First-principles data

Ru2LaNaO6 (Amm2), (001) in-plane biaxial strain of +3%; DFT (PBE); cell parameter a 7.627 Å; unit cell dimension b 3.328 Å; lattice constant c 9.706 Å; mass per unit volume 6.201 g/cc; mean NN distance 2.110 Å; shortest center-to-vertex distance in the O coordination polyhedron 1.893 Å
CuP2 (P21/c); DFT (PBEsol); cell parameter a 5.736 Å; unit cell dimension b 4.761 Å; lattice constant c 7.432 Å; mass per unit volume 4.454 g/cc; mean NN distance 2.209 Å; ∠(a, c) of the conventional cell 112.8 degrees; vs measured: a = 5.8, b = 4.806, c = 7.526 Å (X-ray diffraction, on the paper's own axes), density = 4.2 g/cm³
NaNbO3 (Amm2), -3% uniaxial strain along [010]; GLLB-SC (remark: doubtful); direction-averaged hole mass mh (harmonic mean) 1.682 mₑ
Pt2Mn5Re (Amm2), -1.6% strain applied along the [001] axis; DFT (PBEsol); first-shell Pt bond distance (max.) 2.662 Å; mean lateral strain ε_lat 0.419 %
NiAs-type magnesium telluride (P63/mmc), (10-10) in-plane biaxial strain of +2%, no out-of-plane cell relaxation; BLYP; strain energy per atom 6.618 meV/atom; direction-averaged in-plane stress σip (positive for tension) 1.785 GPa
Zr2CN (P4/mmm); WC; theoretical band-gap energy 0.00 eV
BiTaK2O6 (Fm-3m); DFT (PBE); E_form -1.87 eV per atom
Nb4CN2 (I4/mmm); SevenNet-0 (machine-learned potential); E_form -0.79 eV per atom
scheelite-type thallium pertechnetate; DFT (PBEsol); elastic constant C13 18.82 GPa; elastic constant C33 33.48 GPa; elastic constant C44 10.97 GPa; polycrystalline Poisson's ratio ν (Hill average) 0.345; longitudinal wave speed cL in a polycrystal 2.483 km/s; polycrystalline shear wave velocity 1.209 km/s
MoGeSi (P4/mmm), (001) in-plane biaxial strain of +1.5%, no out-of-plane cell relaxation; DFT (PBEsol); electronic DOS in a window of about ±0.2 eV centered on the Fermi energy 0.144 states/eV per atom; strain energy per atom 8.802 meV/atom; direction-averaged in-plane stress σip (positive for tension) 6.834 GPa
NiPtIr2Si4 (Pm), uniaxial strain ∥ [001]: +4.5%, transverse dimensions constant; DFT (PBE); theoretical band-gap energy 0.00 eV
Co9NbVTi (P4mm); MACE-MPA-0 (machine-learned potential); GH 103.9 GPa; Young's modulus E in the Hill approximation 267.3 GPa; elastic constant C11 302.5 GPa; elastic constant C12 161.7 GPa; elastic constant C13 165.0 GPa; elastic constant C33 290.7 GPa
Al2GaYN4 (Pm), same cell size and shape as InGaAl2N4; HSEsol; theoretical smallest valence-to-conduction band gap at the same k-point 4.239 eV
Au3Be4Mg (R3); DFT (PBEsol) (remark: doubtful: it includes the strain energy of another functional's geometry); E_form -0.15 eV per atom
Co3IrSi4 (R3); DFT (PBE); cell parameter a 6.404 Å; lattice constant c 7.860 Å; mass per unit volume 8.590 g/cc; mean NN distance 2.345 Å; shortest center-to-vertex distance in the Si coordination polyhedron 2.319 Å; first-shell Si bond distance (max.) 2.931 Å
Pb2TiHfO6 (Pmm2), -1% biaxial strain in the (001) plane; DFT-LDA (remark: doubtful); direction-averaged hole mass mh (harmonic mean) 0.466 mₑ
FePtNi2 (Pmmm), +2.4% biaxial strain in the (001) plane; DFT-LDA; net spin moment 1.05 μ_B/atom
β-tin germanium (I41/amd); DFT (PBE) (remark: doubtful: it includes the strain energy of another functional's geometry); E − E(Cmcm) 144.3 meV/atom
AgCuAl2 (R3m); PET-OMat-S (machine-learned potential); E_form -0.04 eV per atom
chalcopyrite ZnSiSb2; PET-OMAD-S (machine-learned potential); B0 52 GPa
calcite-type vanadium borate (R-3c), (0001) in-plane biaxial strain of +1.2%; DFT (PBEsol); mean atomic volume 8.9 A^3/atom; vs measured: unstrained VBO3 (R-3c): volume = 8.64 Å³/atom (diffraction)
tetragonal lead titanate (P4mm), +1.5% strain applied along the [100] axis; HSE06 hybrid DFT; theoretical band-gap energy 3.22 eV
WSnO5 (Pmc21), -2% strain applied along the [001] axis; r²SCAN+SOC; strain energy per atom 0.751 meV/atom; uniaxial stress (+ tensile, − compressive) -0.747 GPa
Ga8HgAu2Gd3 (Immm); PBE+U; E_form -0.49 eV per atom
ZrVSiGe (Pmm2); DFT (PBEsol); electronic DOS in a window of about ±0.2 eV centered on the Fermi energy 0.849 states/eV per atom
MnSc2SiN4 (P-6m2); DFT (PBE); E_form -0.76 eV per atom
TiHf2S3Se3 (Cm), (001) in-plane biaxial strain of -0.75%; rev-vdW-DF2; strain energy per atom 1.348 meV/atom; direction-averaged in-plane stress σip (positive for tension) -1.171 GPa
hcp copper; DFT (PBE); electronic DOS in a window of about ±0.2 eV centered on the Fermi energy 0.334 states/eV per atom; mean magnitude of the group velocity on the Fermi surface 9.582 10⁵ m/s
GaBP2 (R3m); DFT (PBE); E_form -0.15 eV per atom
NiDySb (F-43m); DFT (PBE); electronic DOS in a window of about ±0.2 eV centered on the Fermi energy 4.993 states/eV per atom; mean magnitude of the group velocity on the Fermi surface 0.232 10⁵ m/s; electron spin polarization in an energy window around EF -98.56 %; maximum local spin moment 4.819 μB
GeSi2O6 (C2); DFT-LDA; mean atomic volume 12.1 A^3/atom
Sn2S3Se (Ima2), (001) in-plane biaxial strain of +1%; PET-OMat-S (machine-learned potential); mean atomic volume 25.5 A^3/atom